First-principles data

According to r2SCAN+rVV10, SnGeO₃ in R-3, no. 148 (+1% uniaxial strain parallel to [11-20]) has a computed smallest direct gap of 3.267 eV.
At the PBE0 level, Cd₅HgS₅Te in P3m1, no. 156 (P = 4 GPa) (remark: doubtful: the result may owe much to the strain of another method's geometry) shows a computed smallest direct gap of 1.106 eV.
According to M06-SX, barium metaniobate in Pmma, no. 51 has a computed smallest direct gap of 4.510 eV and a median energy of the optical transitions of 9.121 eV. In experiments on BaNb2O6 (C2221), the band gap is 3.84 eV (powder, diffuse reflectance).
According to hybrid DFT (HSE06), Li₉BiSb₂ in Immm, no. 71 (biaxially strained by -1.5% in the (001) plane) has a computed smallest direct gap of 1.131 eV, a hole mass (harmonic mean over directions) of 0.254 m_e, an energy relative to the unstrained cell of 2.363 meV/atom and a mean in-plane stress, positive in tension of -1.477 GPa.
At the hybrid DFT (HSE06) level, Ag₃TaSSe₃ in R3m, no. 160 (biaxially strained by -2% in the (11-20) plane) shows a computed smallest direct gap of 3.059 eV, a hole mass (harmonic mean over directions) of 0.672 m_e, an energy relative to the unstrained cell of 2.938 meV/atom and a mean in-plane stress, positive in tension of -0.751 GPa.
According to hybrid DFT (HSE06), wolframite-type magnesium tungstate in P2/c, no. 13 (-1% uniaxial strain parallel to [010]) has a computed smallest direct gap of 5.019 eV, an energy relative to the unstrained cell of 0.619 meV/atom and a uniaxial stress, positive in tension of -1.810 GPa. When unstrained MgWO4 (wolframite, monoclinic, P2/c) is measured, the band gap is 4.06 eV.
According to BEEF-vdW, Ag4Cd2SnGeS8 in Pm (at 1.5 GPa) has a computed smallest direct gap of 0.688 eV.
At the DD-RSH-CAM level, C10H8I2F2N2Pt in P-1 (at 0.5 GPa) shows a computed smallest direct gap of 4.532 eV.
According to DFT (LDA), ScSeCl in Pmmn, no. 59 has a computed smallest direct gap of 1.120 eV.
At the HSE06+D3(BJ) level, C₁₂H₈N₂O₄ in P-1, no. 2 shows a computed smallest direct gap of 3.576 eV.
According to SCAN0, silicon carbide in P3m1, no. 156 has a computed smallest direct gap of 4.923 eV and a median energy of the optical transitions of 9.724 eV. In experiments on SiC (cubic, F-43m), the smallest direct gap is 6.0 eV (300 K).
At the rVV10 level, C₂H₆N₄Se₂ in P2₁/c, no. 14 (biaxially strained by +0.5% in the (001) plane) (remark: doubtful: the cell may not be fully relaxed) shows a computed smallest direct gap of 1.111 eV.
According to hybrid DFT (HSE06), AgGaSe2 in R-3m has a computed smallest direct gap of 1.186 eV. In experiments on AgGaSe2 (I-42d), the band gap is 1.7 eV (optical absorption edge).
At the r2SCAN+D3(BJ) level, magnesium scandium sulfide in R-3m, no. 166 shows a computed smallest direct gap of 2.641 eV. When MgSc2S4 (Fd-3m) is measured, the band gap is 3.0 eV (powder, 300 K, optical).
According to r2SCAN+D3(BJ), YBrClI in P-1, no. 2 (+1% uniaxial strain parallel to [010]) has a computed smallest direct gap of 3.050 eV.
According to GLLB-SC, GeSb₄S₇ in P-3m1, no. 164 (biaxially strained by -0.75% in the (0001) plane) has a computed smallest direct gap of 0.887 eV.